First-principles data

V2PdAgS4 (P-3m1, trigonal) was studied in r²SCAN, where its lattice constant a equals 3.169 Å and its lattice constant c equals 15.18 Å.
Sn substituting for Al in HfPdAgAl (F-43m) (1 in 8) was studied in vdW-DF2 (remark: doubtful: it includes the strain energy of another functional's geometry), where its substitution energy equals 0.93 eV.
Within PBEsol, a Pb_Tl center (site 2 of 2) in AuTlSb (Pna21, orthorhombic) (1 in 8) is found to have a density of states within about 0.4 eV of the Fermi level of 0.338 states/eV per atom.
The (10-10) surface of Y6GaSn2 (P-62m) (21.3 Å film) was studied in optB88-vdW, where its work function equals 2.41 eV.
A V_Mg[0] center (next to 2 Mg and 6 Pd) in Mg4Pd3 (R-3, rhombohedral) (28-atom cell) was studied in PBEsol, where its density of states within about 0.4 eV of the Fermi level equals 0.396 states/eV per atom.
Within r²SCAN, a Sn_Ga center in CaRh2GaSi (I4mm, tetragonal) (1 in 5) is found to have a density of states within about 0.4 eV of the Fermi level of 0.367 states/eV per atom.
Within DD-RSH-CAM, In substituting for Cd (site 3 of 3) in CdI2 (P-3m1) (1 in 12) (remark: doubtful: the run may have ended in a false, metastable or unconverged electronic or spin state) is found to have a calculated widest gap near the Fermi level of 1.761 eV, a calculated gap between filled and empty levels of 0.000 eV, a net spin moment of the cell of 0.500 μB and a largest spin moment on one atom of 0.183 μB. Measurements on CdI2 (4-layer polytype, P-3m1) find a band gap of 2.93 eV (film, 250 nm, 295 K, optical absorption).
Si substituting for P in CuGa3P2Se2 (P-4m2) (12.5% Si) was studied in r²SCAN, where its calculated widest gap near the Fermi level equals 0.955 eV and its calculated gap between filled and empty levels equals 0.000 eV.
The (11-20) surface of Sc4InGeC2 (P-6m2) (4.9 Å film) was studied in r²SCAN, where its mean distance to the nearest neighbour equals 2.323 Å, its distance between the film's outermost nuclei equals 3.145 Å and its shortest distance between two atoms equals 2.121 Å.
Within PBEsol, ordered Zn0.5Hg1.5V2O7 (C2, monoclinic) is found to have an onset of strong absorption (10 per μm) of 2.578 eV, a reflectance at 589 nm of 23.93 %, a refractive index at 589 nm of 2.896, an extinction coefficient at 589 nm of 0.220, a refractive index at 193 nm of 1.628 and an extinction coefficient at 193 nm of 1.552.
Within r²SCAN, Y3AgPd2Si2Ge (Amm2) is found to have a calculated band gap of 0.00 eV.
Within PBEsol, the (001) KMnCl3 surface (P21/m, monoclinic) (8.0 Å film) (remark: not the ground state) is found to have an electron affinity of 3.57 eV.
A neutral Pd vacancy (site 1 of 5) in Sc3Pd12Sb (P4/mmm) (32-atom cell, from the pure elements) was studied in PBEsol, where its formation energy equals 2.03 eV.
Within PBEsol, FeCo5Zn2 (I4/mmm, tetragonal) (remark: without LO-TO splitting) is found to have a highest zone-center phonon of 288 cm⁻¹.
A V_S[0] center (site 3 of 3) in ordered MoS1.5Te0.5 (Pmc21, orthorhombic) (24-atom cell) was studied in r2SCAN+rVV10, where its mean outward shift of the defect site's first shell of neighbours equals -0.020 Å and its largest shift of a host atom equals 0.054 Å.
An As_Se center (next to 3 Cu and 1 Nb) in ordered Cu3Ta0.5Nb0.5Se4 (F-43m, cubic) (3.12% As) was studied in PBEsol, where its calculated widest gap near the Fermi level equals 1.263 eV and its calculated gap between filled and empty levels equals 0.000 eV.
Within r²SCAN, a Cu_Ca center in Ca6VO8 (Fm-3m, cubic) (1 in 12) (remark: doubtful: the average over energy may be far from the value at the Fermi level itself, and can even change the other way) is found to have a density of states within about 0.4 eV of the Fermi level of 0.136 states/eV per atom.
A Zr_Al center (6-fold site) in Cu2Al3 (P-3m1, trigonal) (1 in 27) was studied in PET-OMat-S (machine-learned potential), where its substitution energy equals 0.85 eV.
A neutral O interstitial in CaCuO2 (P4/mmm) (32-atom cell, from the pure elements) was studied in HSE06 (remark: doubtful: it includes the strain energy of another functional's geometry), where its formation energy equals 1.91 eV.
Within r²SCAN, an O_N center (next to 2 Hf and 4 Ti) in ordered Hf0.75Ti0.25N (P4/mmm, tetragonal) (1 in 16) is found to have a density of states within about 0.4 eV of the Fermi level of 0.351 states/eV per atom.
Within PBEsol, the (110) ZrPd4Zn5 surface (P4/mmm, tetragonal) (6.5 Å film) (remark: doubtful) is found to have a density of states within about 0.2 eV of the Fermi level of 0.404 states/eV per atom.
Within PET-OMat-S (machine-learned potential), a Zr_Mg[0] center (next to 10 Mg and 2 Zr) in CaMg14Zr (P-6m2, hexagonal) (32-atom cell, from the pure elements) is found to have a formation energy of 0.31 eV.
Within r²SCAN, the (100) surface of HfGeS (P4/nmm) (9.0 Å film) is found to have a work function of 4.53 eV.
The (110) surface of TaPd2Cu (P4/mmm) (10.0 Å film) was studied in sX-LDA, where its density of states within about 0.2 eV of the Fermi level equals 0.472 states/eV per atom.
An Al_Ge center in a sheet of GeSe (6.25% Al) was studied in HISS, where its calculated widest gap near the Fermi level equals 2.001 eV, its calculated gap between filled and empty levels equals 2.001 eV, its net spin moment of the cell equals 1 μB and its largest spin moment on one atom equals 0.251 μB.
Within HSE06, K2Sn2S5 (C2/c, monoclinic) is found to have a lattice constant a of 11.18 Å, a lattice constant b of 7.936 Å and a lattice constant c of 11.61 Å.
CuInSnTeSe3 (P1, triclinic) was studied in revM06 (remark: doubtful: it includes the strain energy of another functional's geometry), where its energy of mixing from CuInSnTe4 and CuInSnSe4 in the I-4 structure equals 9.385 meV/atom.
Within PBEsol, SrTlO2Br (P21/m, monoclinic) is found to have a calculated band gap of 1.82 eV.
Ga5BN6 (P-62m, hexagonal) was studied in r2SCAN+rVV10, where its hole mass (harmonic mean over directions) equals 1.844 m_e.
Within LDA, a Se_As center (site 1 of 2) in ordered In0.125Al0.875P0.75As0.25 (Cm, monoclinic) (1 in 4) is found to have a calculated widest gap near the Fermi level of 1.085 eV and a calculated gap between filled and empty levels of 0.000 eV.
A neutral Zr vacancy (17-fold site) in Zr5Sb3S (P-31m) (54-atom cell, from the pure elements) was studied in vdW-DF-C09 (remark: doubtful: it includes the strain energy of another functional's geometry), where its formation energy equals 1.82 eV.
Within r2SCAN+D3(BJ), a Cu_Ni center in O1-NiO2 (1 in 9) is found to have a substitution energy of 2.34 eV.